At the DFT-PBE level, Bi substituting for Te in cinnabar HgTe (P3121) (1 in 12) shows a calculated maximum gap around the Fermi energy of 0.272 eV and a calculated energy of the lowest unoccupied state relative to the highest occupied state of 0.000 eV. Experiment gives undoped HgTe (F-43m) a band gap of 0.0 eV (300 K). At the HSE06@PBE level, a neutral W-on-Mo antisite in WMoSe2Te2 (P3m1) (24-atom cell) shows a calculated maximum gap around the Fermi energy of 1.023 eV and a calculated energy of the lowest unoccupied state relative to the highest occupied state of 1.023 eV. At the SCAN level, a neutral Hf interstitial in Hf3ZrO8 (I-42m) (24-atom cell) shows a calculated maximum gap around the Fermi energy of 2.279 eV and a calculated energy of the lowest unoccupied state relative to the highest occupied state of 0.966 eV. At the r²SCAN+rVV10 level, a F-on-O substitution (F_O) (next to 2 Zr) in monoclinic TiZrPb2O6 (Pm) (1 in 18) shows a calculated maximum gap around the Fermi energy of 2.983 eV and a calculated energy of the lowest unoccupied state relative to the highest occupied state of 0.000 eV. According to HSE06@PBE, a neutral native Se interstitial (Se_i) in rock salt CaSe (32-atom cell) has a calculated maximum gap around the Fermi energy of 2.827 eV and a calculated energy of the lowest unoccupied state relative to the highest occupied state of 2.827 eV. Measurements on undoped CaSe (NaCl type, Fm-3m) find a band gap of 3.85 eV (single crystal, 2 K, indirect, X conduction band to Gamma valence band). According to DFT-PBE, FeSi-type RuSi (P213) has a calculated maximum gap around the Fermi energy of 0.251 eV and a calculated energy of the lowest unoccupied state relative to the highest occupied state of 0.251 eV. Measurements on it find a band gap of 0.26 eV (electrical transport). According to DFT (LDA), a neutral S vacancy (site 1 of 2) in In3GaSe2S2 (P3m1) (32-atom cell) (remark: doubtful) has a calculated maximum gap around the Fermi energy of 0.434 eV. At the DFT (LDA) level, a F-on-O substitution (F_O) (3-fold site) in monoclinic SnHfSr2O6 (C2/m) (16.7% F) shows a calculated maximum gap around the Fermi energy of 2.229 eV and a calculated energy of the lowest unoccupied state relative to the highest occupied state of 0.000 eV. According to WC, cubic SrCl2 has a calculated maximum gap around the Fermi energy of 5.191 eV and a calculated energy of the lowest unoccupied state relative to the highest occupied state of 5.191 eV. In the lab, SrCl2 (Fm-3m) shows a band gap of 7.5 eV. At the mBJ level, orthorhombic ZnCd2MgSe4 (Amm2) shows a calculated maximum gap around the Fermi energy of 2.404 eV and a calculated energy of the lowest unoccupied state relative to the highest occupied state of 2.404 eV. According to rSCAN, a neutral Ge vacancy in α-quartz GeO2 (P3221) (27-atom cell) has a calculated maximum gap around the Fermi energy of 1.618 eV and a calculated energy of the lowest unoccupied state relative to the highest occupied state of 1.090 eV. Experiment gives undoped GeO2 (hexagonal, quartz type, P3121) a band gap of 6.6 eV. According to DFT-HSE06, a Sb-on-S substitution (Sb_S) (site 2 of 4) in hexagonal MoW3S8 (P-6m2) (1 in 24) has a calculated maximum gap around the Fermi energy of 1.034 eV, a calculated energy of the lowest unoccupied state relative to the highest occupied state of 0.000 eV, a total spin magnetic moment of the cell of 0.952 μB and a maximum atom-resolved spin moment of 0.113 μB. When Mo0.25W0.75S2 (alloy, P63/mmc) is measured, the band gap is 2.27 eV (1 layer, 300 K, scanning tunnelling spectroscopy).